Simulation summary

We ran DFT-PBEsol on a slab cut parallel to the (110) plane of TiMoC (titanium molybdenum carbide) (~8 Å thick) and found that its lattice parameter along the a axis is 5.966 Å, its b lattice parameter is 8.507 Å, its average nearest-neighbor distance is 2.032 Å and its thickness t measured between outermost atomic centres is 5.933 Å.

When Li_As in tetragonal Cu₃AsS₄ (1 out of 4) is calculated with DFT-r2SCAN, the lattice parameter along the a axis is 5.231 Å, the lattice parameter c is 10.57 Å, the ⟨d⟩ from the doped site to its 4 NNs is 2.337 Å and the per-atom volume change ΔV/V0 is -0.196 %.

When Mg_Ba in cubic perovskite BaZrO₃ (1 out of 8) is calculated with DFT-PBEsol, the lattice parameter along the a axis is 4.164 Å and the per-atom volume change ΔV/V0 is -1.236 %.

When monoclinic Hf₂PtS₃Se₃ in Cm is calculated with HSE06+D3, the lattice parameter along the a axis is 18.26 Å, the b lattice parameter is 3.648 Å, the lattice parameter c is 6.086 Å, the crystal density is 7.251 g/cc, the average nearest-neighbor distance is 2.498 Å and the β (conventional cell) is 90.93 °.

When Si substituting for C in MgScZr2C in P4/mmm (1 in 6) is calculated with DFT-r2SCAN, the lattice parameter along the a axis is 4.679 Å, the lattice parameter c is 4.639 Å, the ⟨d⟩ from the doped site to its 6 NNs is 2.512 Å and the per-atom volume change ΔV/V0 is 4.635 %.

When Mo2C in Pbcn is calculated with DFT-r2SCAN, the lattice parameter along the a axis is 4.729 Å, the b lattice parameter is 6.060 Å and the lattice parameter c is 5.214 Å. In the lab, it shows a = 4.733, b = 6.029, c = 5.205 Å (orthorhombic beta phase, 300 K, Pbcn setting, powder XRD, on the paper's own axes).

When Se_P in orthorhombic As₅P in Aem2 (1 out of 6) is calculated with rev-vdW-DF2, the lattice parameter along the a axis is 12.98 Å, the b lattice parameter is 3.717 Å, the lattice parameter c is 11.00 Å, the ⟨d⟩ from the doped site to its 3 NNs is 2.582 Å and the per-atom volume change ΔV/V0 is -0.416 %.

We ran DFT-HSE06 on Mo substituting for Sr (12-fold site) in Ruddlesden–Popper Sr3Ti2O7 in I4/mmm (8.33% Mo) and found that its lattice parameter along the a axis is 3.874 Å, its lattice parameter c is 20.34 Å, its ⟨d⟩ from the doped site to its 12 NNs is 2.719 Å and its per-atom volume change ΔV/V0 is -0.674 %.